First-principles data

monoclinic Se (P21/c), under biaxial strain of -0.5% in the (001) plane | MACE-MPA-0+D3(BJ) (machine-learned potential) | cell volume per atom 31.2 Å3/atom; vs measured: unstrained Se (P21/c): volume = 29.25 Å³/atom (150 K, diffraction)
CsKTeCl6 (F-43m), under biaxial strain of +1.5% in the (111) plane | r²SCAN+D3(BJ) | harmonic average of the effective mass of holes over crystal directions 2.411 mₑ
GeSi3O8 (C2/m) | PBEsol | harmonic average of the effective mass of holes over crystal directions 1.242 mₑ
CaSi6N8 (Imm2) | PBEsol | computed direct gap E_g,dir 3.478 eV
BN (Fmm2) | non-SCC DFTB+LJ (tight binding) | computed electronic band gap 3.72 eV; vs measured: BN (hexagonal (hBN), P63/mmc): optical gap = 5.9 eV (electron energy loss spectroscopy)
SnZnGe2N4 (Cm) | r2SCAN | electron band mass 0.45 mₑ
FeSi (F-43m) | LDA (remark: doubtful: it includes the strain energy of another functional's geometry) | energy difference ΔE with respect to the P213 phase 1401 meV per atom
ordered In0.25Ga0.25Al0.5N (I-4), under uniaxial strain of -2.4% in the [100] direction | LDA | lowest zone-centre optic mode frequency (negative when imaginary) 176.9 1/cm | orientationally averaged electronic relative permittivity ε_r,∞ 5.498 | orientationally averaged refractive index in the long-wavelength limit 2.345